Calculated properties

| crystal | space group | case | theory | result | lab value |
|---|---|---|---|---|---|
| PbGe | Cm | under 3 GPa pressure | DFT (PBEsol) | density of states within about 0.2 eV of the Fermi level 0.205 states/eV per atom | - |
| Mg2AlNbO6 | Fm-3m | - | mBJ | median energy of the optical transitions 9.737 eV | - |
| HfTiInAl | P4mm | - | r2SCAN meta-GGA | density of states within about 0.2 eV of the Fermi level 0.747 states/eV per atom; mean Fermi velocity 3.528 10⁵ m/s; Drude plasma energy (mean over directions) 4.346 eV; Drude plasma energy (in the basal plane) 5.025 eV; Drude plasma energy (along c) 2.484 eV; resistivity times mean free path, ρλ (mean over directions) 11.66 10⁻¹⁶ Ω m² | - |
| Li2PbGeS4 | I-42m | - | HSE06+BSE | refractive index at 589 nm with excitons 3.139 | - |
| PtPd3 | Cmmm | - | DFT-LDA | density of states within about 0.2 eV of the Fermi level 1.937 states/eV per atom; mean Fermi velocity 2.820 10⁵ m/s | - |
| BaLa2O3 | P-3m1 | - | DFT (PBEsol) | volume 17.6 Å³ per atom | - |
| In2Ga3As3Sb2 | R3m | - | DFT (PBEsol) | formation energy -0.15 eV per atom | - |
| LaZnPO | R-3m | - | HSE03 | electron effective mass 0.28 electron masses | - |
| Te4SbAs3I4 | Cm | - | r2SCAN+D3(BJ) | mean distance from As to its 6 nearest neighbours 2.966 Å; mean distance from Sb to its 6 nearest neighbours 3.038 Å | - |
| Mg2Zn3S4Te | R3m | biaxially strained by -0.75% in the (0001) plane | DFT-LDA | volume 21.7 Å³ per atom | - |
| BaCd2Ge2 | I4/mmm | - | WC | volume 24.3 Å³ per atom | volume 25.03 Å³/atom (298 K, diffraction) |
| TiTaAgAl5 | P4/mmm | - | r2SCAN meta-GGA | density 6.055 g/cm³; mean distance to the nearest neighbour 2.732 Å; lattice constant a 3.864 Å; lattice constant c 8.663 Å; mean distance from the Ag site to its 12 nearest neighbours 2.851 Å | - |